Simulation summary

Crystal; Symmetry; Case; Method; Vacuum work function [eV]; lab value
YAu; Cmcm, orthorhombic; (110) surface; r²SCAN+rVV10; 3.9; -
Th2NiCu; Fm-3m, cubic; (110) surface, non-spin-polarized; r²SCAN; 3.0; -
MgNiGa2; Cmcm, orthorhombic; (021) surface, non-spin-polarized; r²SCAN; 4.0; -
DyAcSi; Pnma, orthorhombic; (001) surface; r²SCAN; 2.8; -
CaPt; Pm-3m, cubic; (211) surface; r²SCAN+rVV10; 3.2; -
Ta2Si; I4/mcm, tetragonal; (211) surface; r²SCAN+rVV10; 4.5; -
MgBH; R-3m, rhombohedral; (0001) surface; r²SCAN; 4.5; -
Be; P63/mmc; (10-10) surface; r²SCAN; 4.5; Be (P63/mmc): work function = 4.98 eV
Au3Zn3Ga4; Im-3m, cubic; (110) surface; r²SCAN+rVV10; 4.4; -
Lu2Os; I4/mcm, tetragonal; (101) surface; GGA-PBE; 3.5; -
LaIr; Cmcm, orthorhombic; (010) surface; GGA-PBE; 2.7; -
Ra2PdAu; P21/m, monoclinic; (001) surface; r²SCAN; 1.9; -